According to MACE-MPA-0 (machine-learned potential), Pb2TaO4 in I4/mmm (remark: doubtful: the cell is unstable against strain in DFT) has an elastic stiffness coefficient c11 of 225.2 GPa, an elastic stiffness coefficient c12 of 73.05 GPa, an elastic stiffness coefficient c13 of 74.54 GPa, an elastic stiffness coefficient c33 of 143.1 GPa and an elastic stiffness coefficient c44 of -20.82 GPa.
At the PET-OMat-S (machine-learned potential) level, MoCoIrGe in F-43m shows an aggregate compressional wave velocity V_P of 4.953 km/s, a polycrystalline shear wave velocity of 2.102 km/s and a Debye temperature from elastic wave velocities of 296.3 K.
At the MACE-MPA-0 (machine-learned potential) level, Pt₂Se₃Te₃V in P3m1, No. 156 (remark: doubtful: it includes the strain energy of another functional's geometry) shows a formation energy of -0.39 eV/atom.
At the rVV10 level, C₆H₂Cl₂O₄ in P2₁/c, No. 14 shows a mean atomic volume of 12.1 Å3/atom. Experiment gives it a volume of 12.31 Å³/atom (100 K, diffraction).
According to PET-OMat-S (machine-learned potential), Pd₃Pt in Cmmm, No. 65 has an isotropic shear modulus μ (Hill approximation) of 44.95 GPa, a modulus of elasticity (Hill average) of 124.7 GPa, a Poisson's ratio ν_H in the Hill approximation of 0.388, an aggregate compressional wave velocity V_P of 4.191 km/s, a polycrystalline shear wave velocity of 1.796 km/s and a Debye temperature from elastic wave velocities of 243.3 K.
According to SevenNet-l3i5+D3(BJ) (machine-learned potential), AuAgF6 in P-3 (remark: doubtful: it relaxed to a cell whose proportions differ from the given one's by over 8%) has a max. Γ phonon freq. (computed cell) of 477.9 cm^-1 and a total energy with respect to the R-3-ordered phase of 54.74 meV per atom.
At the mTASK level, CaGa₂P₄Sr₂ in P1, No. 1 (+1.5% uniaxial strain along [100]) shows a calculated bandgap of 2.26 eV.
At the r2SCAN meta-GGA level, C₂GeP₄ in Pn-3m, No. 224 shows a formation energy of 1.45 eV/atom.
According to r2SCAN meta-GGA, NiPt₂Zn in I4/mmm, No. 139 (spins alternating (110) planes) (remark: doubtful: the average over energy may be far from the value at the Fermi level itself, and can even change the other way) has an electronic density of states near the Fermi level (within about 0.4 eV) of 0.620 states/eV per atom.
According to RPA@PBEsol, VNi in Amm2 (remark: doubtful: it includes the strain energy of another functional's geometry) has an energy relative to the CsCl-type phase of -79.66 meV per atom.
According to DFT-LDA, LaGe2BiO6 in R-3m has a m_e* of 0.59 mₑ.
At the DFT-LDA level, S₂Sb₂Se in R-3m, No. 166 shows a m_e* of 0.17 mₑ.